First-principles data

r2SCAN gives BeF2 (P6222) an E_f of -3.51 eV per atom. Experiment gives BeF2 (phase not stated) a formation enthalpy of -1027 kJ/mol, or -3.548 eV/atom (298 K).
MACE-MPA-0 (machine-learned potential) predicts that CuPt-ordered GaP0.5As0.5 (No. 160) has an E_f of -0.39 eV per atom.
PBE predicts that C2Hf3N (No. 71) (remark: doubtful: it includes the strain energy of another functional's geometry) has an E_f of -1.32 eV per atom.
r²SCAN+rVV10 gives an atomically thin sheet of AsClTi (No. 156) (1-layer) an E_f of -1.06 eV per atom.
PET-OMat-S+D3(BJ) (machine-learned potential) predicts that Se5Te (No. 5) has an E_f of -0.01 eV per atom.
optB88-vdW gives Al5Mo (No. 182) (remark: doubtful: it includes the strain energy of another functional's geometry) an E_f of -0.21 eV per atom.
PBE gives Cd2In2MgO8Si (No. 8) an E_f of -1.76 eV per atom.
PBEsol predicts that AlNbO4 (No. 36) has an E_f of -2.68 eV per atom.
MS2 gives GeN4Si2 (No. 11) (remark: doubtful: it includes the strain energy of another functional's geometry) an E_f of -0.80 eV per atom.
PET-MAD-S 1.6 (machine-learned potential) gives tetragonal Al3Zr an E_f of -0.51 eV per atom. In experiments on it, the formation enthalpy is -196 kJ/mol (Knudsen effusion).
PBE predicts that AlGaP2 (Cm) (remark: doubtful: it includes the strain energy of another functional's geometry) has an E_f of -0.53 eV per atom.
PBEsol predicts that Cr3Mo3Si2 (No. 155) (remark: doubtful: it includes the strain energy of another functional's geometry) has an E_f of -0.33 eV per atom.